Compound & Symmetry & Case & Theory & Remark & Theoretical bandgap energy [eV] & experiment \\
\hline
Ba2CaWO6 & C2/m & (010) surface, 8.8 Å film & PBEsol & - & 2.52 & bulk Ba2CaWO6 (I4/m): band gap 3.6 eV (powder, diffuse reflectance) \\
rhombohedral Sn2AsTe & R-3m & - & WC & - & 0.00 & - \\
WRh2Cu & I4/mmm & (100) surface, 7.7 Å film & PBEsol & - & 0.00 & - \\
tetragonal CuIn2PSe2 & I-4m2 & - & HSE12 & - & 1.11 & - \\
trigonal LaIrSbO6 & P312 & (11-20) face, slab thickness = 7.9 Å & HSEsol & - & 0.00 & - \\
tetragonal LaPtRhGe2 & P4/nmm & (100) face, slab thickness = 6.4 Å & HSE06 & - & 0.00 & - \\
orthorhombic ordered Cd0.25Hg0.75S0.25Te0.75 & Pmm2 & - & PBEsol+D3 & - & 0.00 & - \\
monoclinic Ba4PtAg2 & C2/m & - & r2SCAN & - & 0.00 & - \\
Mo2Pt4Ni3 & C2/m & - & PBEsol & - & 0.00 & - \\
tetragonal Nb4Fe2NiPtSn4 & I-4 & - & DD-r²SCANH & - & 0.74 & - \\
monoclinic FrCdI3 & C2/m & - & r²SCAN+rVV10 & - & 3.08 & - \\
hexagonal Ni3In2 & P6_3/mmc & (10-11) face, slab thickness = 8.5 Å & PBEsol & - & 0.00 & - \\
Al2Se3 & - & slab model of the (110) surface, ~7 Å thick, outermost Se replaced by S & HSE06 & - & 3.43 & - \\
ScPdNiGa & F-43m & (110) surface, 6.5 Å film & HSE06 & - & 0.00 & - \\
perovskite SrHfS3 & Pnma & (100) face, slab thickness = 3.5 Å & PBEsol & - & 0.55 & - \\
cubic LaPo & Fm-3m & - & HSEsol & - & 0.00 & - \\
ScAgCuIn & F-43m & (110) surface, 9.2 Å film & HSE12 & - & 0.00 & - \\
rhombohedral GaTe & R-3m & - & HISS & - & 1.08 & GaTe (layered, C2/m): band gap 1.66 eV (300 K) \\
trigonal SrMgAu2Ge2 & P-3m1 & (11-20) face, slab thickness = 4.4 Å & PBEsol & - & 0.00 & - \\
rhombohedral Ba2MgAu6Al & R-3m & - & HSE06 & - & 0.00 & - \\
orthorhombic HfZr2N & Immm & (010) face, slab thickness = 10.9 Å & optB88-vdW & - & 0.00 & - \\
rhombohedral InBiTe2 & R3m & (11-20) face, slab thickness = 6.6 Å & HISS & - & 0.85 & - \\
Rh3Cu7 & C2/m & (110) surface, 7.0 Å film & HISS & - & 0.00 & - \\
trigonal ordered In0.5Ga0.5Te & P3m1 & atomically thin sheet, 2L & HSE06+D3 & - & 1.58 & - \\
YbNi2As2 & Fmmm & - & PBEsol & doubtful: it relaxed to a cell whose proportions differ from the given one's by over 8% & 0.00 & - \\
monoclinic Na2CdSiSeS3 & Cm & - & HSEsol & - & 3.27 & - \\
monoclinic CaLaAgTe3 & P2_1/m & (010) face, slab thickness = 4.3 Å & HISS+SOC & - & 2.61 & - \\
orthorhombic Ba3Ga2Ge2 & Immm & (010) face, slab thickness = 10.0 Å & HSE06 & - & 0.00 & - \\
tetragonal Zr8Au & I4/mmm & (001) face, slab thickness = 8.4 Å & HSE06 & - & 0.00 & - \\
rhombohedral SrPdF6 & R-3m & (11-20) face, slab thickness = 3.6 Å & r2SCAN & - & 2.49 & - \\
tetragonal YbMn2Ge2 & I4/mmm & - & HSE06 & - & 0.00 & - \\
B19 VPt & Pmma & - & PBEsol+DMFT & - & 0.00 & - \\